DFT-PBEsol predicts that BaSnTi2O6 in Amm2 (remark: doubtful) has a static relative permittivity of 42.
DFT-r2SCAN gives CsCdF3 in Pm-3m (on the lattice of CsMgF3) a static relative permittivity of 14.
DFT-PBEsol gives anatase-type SnO2 a static relative permittivity of 10. When SnO2 (P42/mnm) is measured, the static permittivity is 9 (ceramic).
DFT-PBE predicts that ScAlN2 in P3m1 (on the lattice of GaAlN2) has a static relative permittivity of 10.
DFT-r2SCAN gives AlN in F-43m (uniaxially strained by +1% along [001]) a static relative permittivity of 8. As measured, AlN (F-43m) has a static permittivity of 8.07 (film, from the ellipsometric dielectric function).
DFT-r2SCAN predicts that cotunnite-type PbF2 (+1% equibiaxial strain in (010)) has a static relative permittivity of 40. Experiment gives unstrained PbF2 (phase not stated) a static permittivity of 26.3 (298 K).
DFT-PBE predicts that wurtzite ZnS (+2% equibiaxial strain in (0001)) has a static relative permittivity of 10. In experiments on unstrained ZnS (β, F-43m), the static permittivity is 8.6 (300 K).
DFT-PBEsol predicts that calcite-type AlBO3 has a static relative permittivity of 8.
DFT-PBEsol predicts that GaAl3O6 in R3 has a static relative permittivity of 11.
DFT-r2SCAN gives SnSi3C4 in P-43m (uniaxially strained by -2.4% along [111]) a static relative permittivity of 11.
DFT-PBEsol predicts that Sc2GaN3 in P-3m1 has a static relative permittivity of 46.
DFT-r2SCAN predicts that InGaN2 in R-3m (remark: doubtful) has a static relative permittivity of 47.